First-principles data

hybrid DFT (HSE06) predicts that palladium(II) oxide chloride [I4$_{1}$/amd] has a volume of 20.2 Å³/atom. DFT (r2SCAN) gives Sr$_{5}$Ga$_{2}$ [C2/c] a volume of 40.6 Å³/atom. PET-OMat-S (machine-learned potential) gives Zr$_{4}$Pd$_{3}$PtIn$_{8}$ [I4/mmm] a volume of 20.1 Å³/atom. rev-vdW-DF2 gives 2H-WTe2 [P63/mmc] a volume of 25.5 Å³/atom. DFT (r2SCAN) predicts that alpha-molybdenum diboride has a volume of 8.8 Å³/atom. Measurements on MoB2 (P6/mmm) find a volume of 8.27 Å³/atom (diffraction). DFT (r2SCAN) predicts that CdHg$_{4}$Se$_{2}$Te$_{3}$ [R3m] has a volume of 33.1 Å³/atom. DFT-PBEsol predicts that Mg2ZrTiO6 [R3] has a volume of 10.8 Å³/atom. DFT (r2SCAN) gives Sr$_{2}$Pb$_{2}$Sb$_{2}$O [I4mm] a volume of 29.2 Å³/atom.